Simulation summary

tetragonal Ti2PtRe intermetallic (P4/mmm, tetragonal) | optB86b-vdW | near-Fermi-level density of states (DOS, window half-width ≈ 0.2 eV): 0.661 states/eV per atom | average v_F: 3.910 10⁵ m/s
Mg2ScCu3 (P4/mmm) | GGA-PBEsol | near-Fermi-level density of states (DOS, window half-width ≈ 0.2 eV): 0.455 states/eV per atom | Hill shear modulus: 35.83 GPa | Young's modulus E in the Hill approximation: 93.53 GPa | elastic stiffness constant C11: 104.1 GPa | elastic stiffness constant C12: 60.72 GPa | elastic stiffness constant C13: 72.53 GPa
orthorhombic Sc2TaPt3 intermetallic (Immm, orthorhombic) | HISS | near-Fermi-level density of states (DOS, window half-width ≈ 0.2 eV): 0.308 states/eV per atom
Sr2CuO4 (I4/mmm), at 8 GPa | GGA-PBEsol | near-Fermi-level density of states (DOS, window half-width ≈ 0.2 eV): 0.452 states/eV per atom
hexagonal MnNi intermetallic (P-6m2, hexagonal) | GGA-PBEsol (remark: not the ground state; doubtful) | near-Fermi-level density of states (DOS, window half-width ≈ 0.2 eV): 1.527 states/eV per atom | average v_F: 2.686 10⁵ m/s
tetragonal Bi2O2Te (bismuth oxytelluride) (I4/mmm, tetragonal), -0.8% biaxial strain in the (001) plane | GGA-PBEsol | near-Fermi-level density of states (DOS, window half-width ≈ 0.2 eV): 0.062 states/eV per atom | elastic strain energy: 1.402 meV atom⁻¹ | mean in-plane normal stress in the tension-positive convention: -1.409 GPa
LaTaNi2Ge2 (P-3m1) | MS0 | near-Fermi-level density of states (DOS, window half-width ≈ 0.2 eV): 0.691 states/eV per atom
BaRhCu2 (R-3m) | HSE | near-Fermi-level density of states (DOS, window half-width ≈ 0.2 eV): 0.362 states/eV per atom | average v_F: 6.541 10⁵ m/s
Zr6WPt (I4/mmm), on the lattice of Nb6WPt | r2SCAN+D3(BJ)+SOC | near-Fermi-level density of states (DOS, window half-width ≈ 0.2 eV): 0.986 states/eV per atom
tetragonal CaPtSi3 (calcium platinum silicide) (I4mm, tetragonal) | DFT-LDA | near-Fermi-level density of states (DOS, window half-width ≈ 0.2 eV): 0.278 states/eV per atom
monoclinic C1 N1 Nb1 Ti1 (P21/m, monoclinic) | GGA-PBEsol | near-Fermi-level density of states (DOS, window half-width ≈ 0.2 eV): 0.323 states/eV per atom | Hill shear modulus: 192.8 GPa | Young's modulus E in the Hill approximation: 476.2 GPa | Poisson's ratio (Hill): 0.235 | polycrystalline P-wave velocity: 9.059 km s⁻¹ | transverse elastic wave velocity in the polycrystal: 5.332 km s⁻¹ [experiment: C1 N1 Nb1 Ti1 (alloy, Fm-3m): Young's modulus 460 GPa (sound velocity), Poisson's ratio 0.22 (sound velocity)]
L12 Pt3Al, +0.8% biaxial strain in the (110) plane | DFT-LDA | near-Fermi-level density of states (DOS, window half-width ≈ 0.2 eV): 0.661 states/eV per atom | average v_F: 3.946 10⁵ m/s | elastic strain energy: 2.688 meV atom⁻¹ | mean in-plane normal stress in the tension-positive convention: 3.801 GPa
LaHgBiO (P4/nmm) | r²SCAN | near-Fermi-level density of states (DOS, window half-width ≈ 0.2 eV): 0.133 states/eV per atom
monoclinic PtAl7 intermetallic (C2/m, monoclinic) | AM05 | near-Fermi-level density of states (DOS, window half-width ≈ 0.2 eV): 0.335 states/eV per atom
rhombohedral TiVC (titanium vanadium carbide) (R-3m, rhombohedral) | HSE | near-Fermi-level density of states (DOS, window half-width ≈ 0.2 eV): 0.435 states/eV per atom
3R-tantalum disulfide, -2% biaxial strain in the (0001) plane | HSEsol | near-Fermi-level density of states (DOS, window half-width ≈ 0.2 eV): 0.588 states/eV per atom | average v_F: 3.462 10⁵ m/s
orthorhombic TiIrRhCu intermetallic (Pmmm, orthorhombic) | GGA-PBEsol | near-Fermi-level density of states (DOS, window half-width ≈ 0.2 eV): 0.858 states/eV per atom | average v_F: 2.898 10⁵ m/s | Hill shear modulus: 108.4 GPa | Young's modulus E in the Hill approximation: 283.6 GPa | intraband plasma frequency ω_p (isotropic average): 4.361 eV | orientation-averaged ρλ product: 8.998 10⁻¹⁶ Ω m²
orthorhombic Al2 As3 B3 Sb2 (Imm2, orthorhombic), at 4 GPa | GGA-PBEsol | near-Fermi-level density of states (DOS, window half-width ≈ 0.2 eV): 0.225 states/eV per atom
cubic Mg2AuAg intermetallic (Fm-3m, cubic), started as Fm-3m | r²SCAN | near-Fermi-level density of states (DOS, window half-width ≈ 0.2 eV): 0.257 states/eV per atom | average v_F: 13.33 10⁵ m/s | intraband plasma frequency ω_p (isotropic average): 8.352 eV | orientation-averaged ρλ product: 9.606 10⁻¹⁶ Ω m²
tetragonal AgCu2I4 (silver copper iodide) (P-42m, tetragonal), -1.2% biaxial strain in the (001) plane | GFN1-xTB (tight binding) (remark: doubtful: the average over energy may be far from the value at the Fermi level itself, and can even change the other way) | near-Fermi-level density of states (DOS, window half-width ≈ 0.2 eV): 1.158 states/eV per atom
orthorhombic VW intermetallic (Cmmm, orthorhombic), on the lattice of TaW | MS-PBEl | near-Fermi-level density of states (DOS, window half-width ≈ 0.2 eV): 1.174 states/eV per atom | average v_F: 3.980 10⁵ m/s
Ag2NiSn (P4/mmm) | BLYP | near-Fermi-level density of states (DOS, window half-width ≈ 0.2 eV): 0.591 states/eV per atom | average v_F: 5.840 10⁵ m/s
tetragonal Sc3RuAg2 intermetallic (P4/mmm, tetragonal) | r²SCAN | near-Fermi-level density of states (DOS, window half-width ≈ 0.2 eV): 0.613 states/eV per atom | intraband plasma frequency ω_p (isotropic average): 4.896 eV | basal-plane Drude plasma energy ħω_p: 4.641 eV | intraband plasma frequency ω_p (E ∥ c): 5.369 eV | orientation-averaged ρλ product: 11.50 10⁻¹⁶ Ω m² | ab-plane ρ × λ: 12.89 10⁻¹⁶ Ω m²
CsCl-type RhIn | DFT-LDA | near-Fermi-level density of states (DOS, window half-width ≈ 0.2 eV): 0.610 states/eV per atom | average v_F: 4.033 10⁵ m/s